DFT results

* BaSb2O6 (P-31m), +2.4% biaxial strain in the (0001) plane: PBE0 calculated lowest direct band-gap energy E_dir 4.771 eV
* Mn2Pt2GaBi (R3m), spins ferromagnetic: PBE lattice parameter a 4.311 Å, unit cell dimension c 22.24 Å, ρ 10.84 g/cm^3, average distance from each atom to its closest neighbor 2.597 Å
* La2FeNiGa4 (Amm2), (001)-plane biaxial strain: +3.6%: PBE mean atomic volume 21.3 Å^3/atom
* wurtzite MgTe, (0001)-plane biaxial strain: -1%: PBE strain perpendicular to the (0001) plane 0.827 %
* rock-salt InN (Fm-3m): PET-OMAD-S (machine-learned potential) (remark: without LO-TO splitting) ω_max(Γ) 296 cm^-1 [experimental value: InN (F-43m): highest zone-centre phonon = 457 cm⁻¹ (film, Raman scattering)]
* TaWMoP3 (P3m1), +1.5% uniaxial deformation along [0001]: PET-MAD-S 1.6 (machine-learned potential) strain energy per atom 3.528 meV atom⁻¹, tension-positive uniaxial stress 4.969 GPa
* Co4B3 (C2/c): LDA magnetic moment 0.07 μ_B/atom
* LaZrNO2 (Pmma), at 2.5 GPa: r2SCAN lattice parameter a 5.965 Å, lattice parameter b 3.971 Å, unit cell dimension c 6.010 Å, ρ 6.442 g/cm^3, average distance from each atom to its closest neighbor 2.149 Å, minimum distance from La to its nearest neighbors 2.412 Å
* MnAu2 (I4/mmm), (001) in-plane biaxial strain of +2.4%, no out-of-plane cell relaxation: rSCAN DOS within ~0.2 eV of E_F 0.356 states/eV per atom, avg. Fermi velocity v_F 8.225 10⁵ m/s, spin polarization ratio near the Fermi energy -22.35 %, largest local magnetic moment (spin contribution) 4.171 μB, strain energy per atom 13.54 meV atom⁻¹, ⟨σ_∥⟩ (tension positive) 5.406 GPa [experimental value: unstrained MnAu2 (CaC2 type, I4/mmm): ordered moment = 3 μB (for Mn)]
* SbI3Cl8 (P-1), uniaxially strained by +1% along [100], zero transverse strain: PBE+D3(BJ) (remark: doubtful) conduction-band effective mass 1.94 m_0
* Ba2Si (Pnma): PBEsol calculated energy gap 0.00 eV
* InAlO3 (P6_3/mmc), (0001)-plane biaxial strain: +2%: r2SCAN mean atomic volume 11.1 Å^3/atom
* SiCO4 (Cmmm), at 3 GPa: GW (G0W0 from PBE) calculated energy gap 3.92 eV
* AlN (P-6m2): r2SCAN conduction-band effective mass 0.21 m_0
* CuPt-type InGaAs2, (0001)-plane biaxial strain: +1%: PBEsol mean atomic volume 25.8 Å^3/atom
* α-PbO2-type SnO2 (Pbcn): SevenNet-0 (machine-learned potential) E_form -1.67 eV atom⁻¹ [experimental value: SnO2 (tetragonal, P42/mnm): formation enthalpy = -2.006 eV/atom (298 K)]
* Zn2ZrTiO6 (C2/m), -2% biaxial strain in the (001) plane: PBEsol conduction-band effective mass 1.13 m_0
* MnP-type CrP (Pnma): PBE calculated energy gap 0.00 eV
* CdZnTe2 (R3m), at 2 GPa: PBEsol mean atomic volume 29.6 Å^3/atom
* Mn2GaAl2Pb (P4mm): PBEsol DOS within ~0.2 eV of E_F 0.395 states/eV per atom, spin polarization ratio near the Fermi energy -17.44 %, largest local magnetic moment (spin contribution) 2.113 μB
* KCuH3 (I4/mcm): PBE+D3(BJ) lowest ω_opt(Γ) (< 0 if imaginary) 93.22 cm^-1
* SnZnO2 (P4mm), at 6 GPa: rVV10 (remark: doubtful) conduction-band effective mass 0.46 m_0
* wurtzite CuCl (P63mc), +1% uniaxial strain along [1-100]: GFN1-xTB (tight binding) lowest ω_opt(Γ) (< 0 if imaginary) 50.61 cm^-1
* RuTiO4 (Cmmm), on the lattice of ZrTiO4: PBEsol magnetic moment 0.07 μ_B/atom